Q: What does DFT-r2SCAN give for Ti2Fe2Rh2GaAl in P-4m2?
A: The lattice constant a is 4.190 Å and the lattice constant c is 5.927 Å.

Task: estimate the HSEsol result for SrAlSiH in P3m1.
Answer: theoretical band gap 1.06 eV
In experiments on it, the band gap is 0.63 eV (powder, optical absorption).

Task: estimate the HSE12s result for the RhNi4(110) surface in I4/mmm (d_slab = 5.4 Å) (remark: doubtful: the run may have ended in a false, metastable or unconverged electronic or spin state).
Answer: net magnetic moment 1.09 μB per atom

Task: estimate the v2-sregTM result for YCuP in P-6m2.
Answer: density of states within about 0.2 eV of the Fermi level 0.470 states/eV per atom and mean Fermi velocity 4.529 10⁵ m/s

Task: estimate the DFT-HSE06 result for a substitutional boron impurity at the aluminum site in In3Ga3Al2N8 in C222 (25% B-doped).
Answer: lattice constant a 9.142 Å, lattice constant b 9.265 Å, lattice constant c 4.585 Å, mean distance from the doped site to its 4 nearest neighbours 1.661 Å and change in volume per atom -3.053 %

Q: What does r2SCAN+rVV10 give for a sheet of SnGeSTe in Pm (2-layer) (remark: doubtful)?
A: The electron affinity is 4.76 eV.

Q: What does DFT-HSE06 give for Ba2RuFeO6 in Fm-3m (remark: not the ground state)?
A: The density of states within about 0.4 eV of the Fermi level is 0.003 states/eV per atom and the largest spin moment on one atom is 4.130 μB.

Task: estimate the DFT-r2SCAN result for Nb2FePd in P4/mmm.
Answer: lattice constant a 2.825 Å and lattice constant c 7.535 Å

Q: What does DFT-r2SCAN give for the chalcopyrite MgSnSb2(110) surface (d_slab = 6.9 Å)?
A: The ionization potential is 5.01 eV.

Task: estimate the optB88-vdW result for a substitutional tin impurity at the titanium site in alpha-TiAu (1-in-16 replacement) (remark: doubtful: it includes the strain energy of another functional's geometry).
Answer: substitution energy 1.33 eV

Task: estimate the DFT-PBEsol result for the NiAl6(11-20) surface in R-3 (d_slab = 11.0 Å).
Answer: work function 4.01 eV

Task: estimate the PET-MAD-S 1.6 (machine-learned potential) result for rock-salt LuSe in Fm-3m.
Answer: bulk modulus 86 GPa

Task: estimate the HSEsol result for the Cu11Al(10-10) surface in P-62m (d_slab = 3.8 Å) (remark: doubtful: it includes the strain energy of another functional's geometry).
Answer: surface energy 1.75 J/m²

Task: estimate the PET-OMat-S (machine-learned potential) result for Co4Pt in I4/m.
Answer: lowest optical phonon at the zone centre (negative if imaginary) 145.9 cm⁻¹

Task: estimate the PET-OMat-S (machine-learned potential) result for a neutral scandium-on-yttrium antisite in YSc4 in C2/m (30-atom simulation cell, Y-rich chemical potentials).
Answer: formation energy -0.12 eV

Q: What does DFT-r2SCAN give for the Zr3W3N4(100) surface in C2 (d_slab = 3.9 Å)?
A: The mean distance to the nearest neighbour is 2.055 Å, the distance between the film's outermost nuclei is 2.678 Å and the shortest distance between two atoms is 1.986 Å.

Task: estimate the DFT (LDA) result for the (110) surface of M-YTaO4 in C2/c (9.5 Å film).
Answer: electron affinity 1.78 eV

Task: estimate the r2SCAN+D3(BJ) result for a sheet of BaBi2F12 in P-1 (1-layer).
Answer: ionization potential 11.09 eV

Task: estimate the DFT-HSE06 result for the Pt3Al2(0001) surface in P63/mmc (d_slab = 6.5 Å).
Answer: theoretical band gap 0.00 eV

Q: What does DFT-HSE06 give for the SrMg5P4(11-20) surface in P-3m1 (d_slab = 6.3 Å)?
A: The surface energy is 0.94 J/m².

Q: What does DFT-r2SCAN give for Zr4NbZn3 in P4/mmm?
A: The density of states within about 0.4 eV of the Fermi level is 0.835 states/eV per atom, the shear modulus (Hill average) is 38.07 GPa, the Young's modulus (Hill average) is 102.6 GPa, the elastic constant C11 is 139.2 GPa, the elastic constant C12 is 114.6 GPa and the elastic constant C13 is 92.84 GPa.

Q: What does DFT-HSE06 give for a substitutional zinc impurity at the aluminum site in Co4PtNiAl2 in C2/m (1-in-8 replacement)?
A: The density of states within about 0.4 eV of the Fermi level is 0.233 states/eV per atom, the spin polarisation near the Fermi level is 7.56 %, the net spin moment of the cell is 31.47 μB and the largest spin moment on one atom is 2.124 μB.

Task: estimate the r2SCAN+rVV10 result for Hf3ZrIr4Ni4 in Cm.
Answer: volume 15.5 Å³ per atom

Task: estimate the DFT-PBEsol result for cubic Cs2NaAlF6.
Answer: formation energy -3.18 eV per atom

Task: estimate the r2SCAN+rVV10 result for the MnAu2Ag6(001) surface in C2/m (d_slab = 12.1 Å).
Answer: net magnetic moment 0.52 μB per atom

Q: What does DFT-HSE06 give for RbMgBiCl6 in P312?
A: The theoretical widest gap near the Fermi level is 4.996 eV and the theoretical gap between filled and empty levels is 4.996 eV.

Task: estimate the PBEsol+SOC result for Zr2Fe3Si in P63/mmc.
Answer: net magnetic moment 0.67 μB per atom

Q: What does DFT-HSE06 give for the Tl2Pb2Se3(110) surface in C2/m (d_slab = 4.1 Å)?
A: The electron affinity is 3.15 eV.

Q: What does DFT-HSE06 give for the LaBiO3(010) surface in P21/c (d_slab = 9.5 Å)?
A: The theoretical band gap is 3.75 eV.

Q: What does DFT-HSE06 give for CsRbBr2F2 in Cmcm?
A: The bulk modulus is 18 GPa.

Task: estimate the DFT-HSE06 result for the (010) surface of SrCaAg3 in Cmcm (13.9 Å film).
Answer: theoretical band gap 0.00 eV

Task: estimate the DFT-r2SCAN result for a neutral O interstitial in NbRhP in Pnma (24-atom cell, from the pure elements).
Answer: formation energy -0.19 eV